Simulation summary

Compound & Space group & System & Functional & Remark & Result & measured \\
\hline
hexagonal SrCuGe & #194 & +1.6% biaxial strain in the (11-20) plane & PET-MAD-S 1.6 (machine-learned potential) & - & lowest q = 0 optical phonon frequency ν_opt (minus sign if imaginary) 67.43 1/cm & - \\
trigonal BaSr2ZnSi2O8 & #164 & -1.5% biaxial strain in the (11-20) plane & TM & - & strain energy 4.945 meV per atom; mean biaxial stress (tension positive) -3.894 GPa & - \\
CuAu-type copper indium sulfide & - & - & vdW-DF2 & - & lowest q = 0 optical phonon frequency ν_opt (minus sign if imaginary) 57.96 1/cm & - \\
orthorhombic HfWTi2C4 & #47 & - & r²SCAN+SOC & - & calculated band-gap energy 0.0 eV & - \\
Li4Ba2Ca2SbAs3 & Cm & - & SCAN+rVV10 & doubtful: it includes the strain energy of another functional's geometry & ΔE_mix vs. P-3m1 Li2BaCaAs2 and P-3m1 Li2BaCaSb2 12.01 meV per atom & - \\
hexagonal strontia & #194 & - & DFT (r2SCAN) & - & volume per atom 17 Å³ per atom & SrO (Fm-3m): volume 17.01 Å³/atom (diffraction) \\
tetragonal FeAgO4 & #82 & on the lattice of RuAgO4 & optB86b-vdW & - & DOS near E_F (about ±0.2 eV) 0.603 states/eV per atom; spin polarization near the Fermi level 88.80 %; maximum local spin moment 0.721 μB & - \\
cubic Ba2TlTaO6 & #225 & - & DFT (r2SCAN) & - & volume per atom 15 Å³ per atom & - \\